Calculated properties

PtHgO2 (P21/c) | SevenNet-0 (machine-learned potential) (remark: doubtful: it relaxed to a cell whose proportions differ from the given one's by over 8%) | formation energy -0.4 eV per atom
ZrCo6Ge6 (P6/mmm), biaxial ε∥ = -1.6%, (11-20) plane | PET-OMAD-S (machine-learned potential) | volume 12 Å³ per atom; vs observed: unstrained ZrCo6Ge6 (P6/mmm): volume 13.32 Å³/atom (diffraction)
wurtzite MgO (P63mc), +3% biaxial strain in the (11-20) plane | GW (G₀W₀@PBE) | calculated band gap 5.5 eV; vs observed: unstrained MgO (Fm-3m): band gap 7.8 eV
Fe2PtNi9 (Cmmm), -1.6% uniaxial strain along [100] | GGA-PBEsol | lattice constant a 4.924 Å | lattice constant b 15.00 Å | lattice constant c 3.541 Å | density 10.60 g/cm³ | mean distance to the nearest neighbour 2.431 Å | shortest distance from Pt to its first shell of neighbours 2.462 Å
tetragonal TlSe (I4/mcm) | r²SCAN | lowest optical phonon at the zone centre (negative if imaginary) 11.86 cm⁻¹
TiWO5 (Pmc21) | GGA-PBEsol | volume 16 Å³ per atom
Ca2In3As3 (P4mm) | GGA-PBEsol | lowest optical phonon at the zone centre (negative if imaginary) 46.40 cm⁻¹
Sr2SnRuO6 (I4/m) | GGA-PBE | formation energy -1.9 eV per atom
GeSi3 (Cmcm), +4.5% [001] uniaxial strain | AM05 (remark: doubtful: the gap is so narrow that the bands may be crossed or inverted) | calculated smallest direct gap 0.085 eV
AlIn2N3 (P-3m1), on the lattice of AlSc2N3 | GW (G₀W₀@PBE) | calculated band gap 2.6 eV
WMoS3Se (P3m1), biaxial ε∥ = -1.6%, (0001) plane | GFN1-xTB (tight binding) (remark: doubtful: it relaxed to a cell whose proportions differ from the given one's by over 8%) | energy relative to the unstrained cell 5.949 meV/atom | mean in-plane stress, positive in tension -3.456 GPa
orthorhombic ZnGeN2 (Pna21) | HSE06@PBE | calculated band gap 3.2 eV; vs observed: band gap 3.42 eV (powder)
Sb, 2D form | PET-OMAD-S (machine-learned potential) | mean in-plane Young's modulus of the sheet 35.45 N/m
hcp Ni (P63/mmc) | rSCAN (remark: doubtful) | mean Fermi velocity 2.133 10⁵ m/s
ZrS2, sheet, on the lattice of ZrSe2 | HSEsol | calculated band gap 2.2 eV
GeBiSbTe4, sheet, -0.5% biaxial strain in its plane | GGA-PBEsol (remark: doubtful) | electron affinity 4.7 eV
AgBS2 (I-42d) | HSE06@PBE | calculated smallest direct gap 3.236 eV
PtMg2 (Fm-3m) | GGA-PBEsol | density of states within about 0.2 eV of the Fermi level 0.287 states/eV per atom | shear modulus (Hill average) 26.98 GPa | Young's modulus (Hill average) 72.28 GPa | elastic constant C11 118.6 GPa | elastic constant C12 53.23 GPa | elastic constant C44 23.73 GPa
CdZn3SSe3 (R3m) | revTPSS | calculated smallest direct gap 1.329 eV
Cs2NiAuF6 (Fm-3m) | GGA-PBEsol | magnetic moment 0.1 μB per atom
SnSiC2 (P63mc), +1.5% axial strain along [11-20] at fixed cross-section | GGA-PBEsol | electron effective mass 0.35 electron masses
CdZnSSe (P3m1) | PET-OMAD-S+D3(BJ) (machine-learned potential) | lowest optical phonon at the zone centre (negative if imaginary) 42.67 cm⁻¹
anti-Ruddlesden-Popper Ca4Sb2O (I4/mmm), -3% biaxial strain in the (001) plane, other dimensions held | GGA-PBEsol | mean distance to the nearest neighbour 2.625 Å | shortest distance from Sb to its first shell of neighbours 3.119 Å | longest distance from Sb to its first shell of neighbours 3.217 Å
Sr3HfSnO7 (I4mm) | GGA-PBE (remark: doubtful: it includes the strain energy of another functional's geometry) | formation energy -2.8 eV per atom